As measured, ZnTe (F-43m) has a volume of 28.22 Å³/atom (diffraction). PBEsol predicts that ZnTe (zinc telluride) has a volume of 27.9 Å³ per atom.